Calculated properties

Crystal  Space group  Case  Theory  Remark  Highest Γ-point phonon frequency [cm-1]  measured
orthorhombic GaLiSSe  I2_12_12_1, orthorhombic  ε_biax = -3% in the (010) plane  HSE06  without LO-TO splitting  380  -
hexagonal Sn2Cu2Pd  P-6m2, hexagonal  -  r2SCAN  without LO-TO splitting  222  -
orthorhombic Au2InAg  Pmm2, orthorhombic  -  HSE06  without LO-TO splitting  142  -
tetragonal NbAs  I4_1md, tetragonal  +2.4% biaxial strain in (100), no Poisson relaxation  PBEsol  without LO-TO splitting  253  unstrained NbAs (body-centred tetragonal, non-centrosymmetric (C4v), I41md): highest zone-centre phonon 275 cm⁻¹ (single crystal, 300 K, Raman spectroscopy)
tetragonal Fe2YP2  I4/mmm, tetragonal  -  HSE12s  without LO-TO splitting  426  -
tetragonal ZnCdOS  P4/nmm, tetragonal  -  r2SCAN  without LO-TO splitting  588  -
tetragonal Mg2Be2SeTe3  P-4m2, tetragonal  -  PBEsol  without LO-TO splitting  482  -
hexagonal Sc4C2SSe  P-6m2, hexagonal  -  PBEsol  without LO-TO splitting  580  -
cubic Ru2Si  Fm-3m, cubic  at a pressure of 8 GPa  HSE06  without LO-TO splitting  425  -
tetragonal AgCsBr2  P4/nmm, tetragonal  -  r2SCAN+D3(BJ)-ATM  without LO-TO splitting  161  -
monoclinic Sr2P2O7  C2/m, monoclinic  [001], [010] shear strain component = +2.25%  PBEsol  without LO-TO splitting  1076  -
trigonal Al5GaN6  P3m1, trigonal  -  r2SCAN  without LO-TO splitting  878  -
monoclinic CaSrBa2Se4  P2/m, monoclinic  -  PET-MAD-S 1.6+D3(BJ) (machine-learned potential)  without LO-TO splitting  197  -
monoclinic Sn2Cu2Ca  C2/m, monoclinic  -  HSE06  without LO-TO splitting  213  -
Al4GeO8  C2/m  -  MACE-MPA-0 (machine-learned potential)  without LO-TO splitting  835  -
rhombohedral LaRbSTe  R3m, rhombohedral  -  PET-MAD-S 1.6 (machine-learned potential)  without LO-TO splitting  211  -
tetragonal PtVTa2  P4/mmm, tetragonal  -  PBEsol  without LO-TO splitting  265  -
orthorhombic GaInAsSb  Pmm2, orthorhombic  -  CHGNet 0.3.0 (machine-learned potential)  without LO-TO splitting  165  -
rhombohedral Al5P2Sb3  R3m, rhombohedral  -  PET-MAD-S 1.6 (machine-learned potential)  without LO-TO splitting  425  -
Ca2CdSeO6  R-3  -  PBEsol  without LO-TO splitting  682  -
tetragonal CuZrSi2  P4/nmm, tetragonal  -  PET-OMat-S (machine-learned potential)  without LO-TO splitting  350  -
tetragonal AgNiHf  I4mm, tetragonal  -  PET-OMat-S (machine-learned potential)  without LO-TO splitting  185  -
cubic BeS2  Pa-3, cubic  -  r2SCAN  without LO-TO splitting  517  -
Hf2IClBr4  Pm  -  rVV10  without LO-TO splitting  276  -
MgZnPb2As4  I-4  -1.2% uniaxial strain along [100]  PBEsol  without LO-TO splitting  301  -
trigonal Zn2CdMg3Se6  P3m1, trigonal  -  PET-MAD-S 1.6+D3(BJ) (machine-learned potential)  without LO-TO splitting  338  -
cubic InPdRuMg  F-43m, cubic  ε_biax = -2.4% in the (111) plane  HSE06  without LO-TO splitting  306  -
Pt2Al3  I4/mmm  -  PET-MAD-S 1.6 (machine-learned potential)  without LO-TO splitting  429  -
monoclinic CsHS  P2_1/m, monoclinic  -  r2SCAN  without LO-TO splitting  2662  -
orthorhombic Sn3Si2  Imm2, orthorhombic  -  r2SCAN  without LO-TO splitting  384  -
cubic InCu4Mn  F-43m, cubic  -  HSE06  without LO-TO splitting  304  -
hexagonal Hg3Pt2Sr  P6/mmm, hexagonal  [0001], [11-20] shear strain component = +3.38%  PBEsol  without LO-TO splitting  177  -